First-principles data

DFT-PBEsol predicts that Cl1 Na1 (P6<sub>3</sub>mc) (on the lattice of AgCl) has a mean nearest-neighbor separation of 2.542 angstrom and a mean bond length between the Na site and its 4 nearest neighbours of 2.548 angstrom.
PET-OMat-S (machine-learned potential) gives C1 Nb2 Pb1 (P6<sub>3</sub>/mmc) a formation energy from the elements of -0.31 eV/atom.
DFT-HSE06 gives Al2TeSe (R3m) a calculated direct band gap of 2.035 eV.
RPBE predicts that Bi6 Na1 Y1 (P4/mmm) (at 4.5 GPa) has a calculated electronic band gap of 0.00 eV.
GFN1-xTB (tight binding) gives wurtzite GeC (P63mc) (started as wurtzite) a polycrystalline longitudinal sound velocity of 7.349 km/s, a S-wave velocity of the polycrystalline material of 4.394 km/s and a Debye characteristic temperature from elastic data of 624.9 K.
DFT (LDA) gives B3 Pt4 (C2/c) (on the lattice of Ni4B3) a mean nearest-neighbor separation of 1.915 angstrom and a mean bond length between the Pt site and its 5 nearest neighbours of 2.081 angstrom.
GFN1-xTB (tight binding) predicts that Nb2 S3 Se1 (P-6m2) has a volume per atom of 16.4 Å3/atom.
DFT-PBEsol predicts that NbW6MoPt4 (Pm) (+2% biaxial strain in the (010) plane) has a longest Pt–neighbour distance in the first coordination sphere of 3.105 angstrom and a (010) out-of-plane strain of -1.537 %.
MACE-MPA-0 (machine-learned potential) gives Al1 Ga3 O6 (Cm) (+0.5% biaxial strain in the (100) plane) an E<sub>strained</sub> − E<sub>unstrained</sub> of 0.389 meV/atom and an average in-plane normal stress (+ tensile, − compressive) of 1.176 GPa.
PET-OMat-S+D3(BJ) (machine-learned potential) gives S3 Sb2 (C2/m) a volume per atom of 24.1 Å3/atom. As measured, S3 Sb2 (Pnma) has a volume of 24.22 Å³/atom (128 K, diffraction).
DFT-PBE gives AlWN2 (Imm2) a volume per atom of 9.8 Å3/atom.
DFT-HSE06 predicts that In3 N4 Y1 (R-3m) has a calculated electronic band gap of 1.72 eV.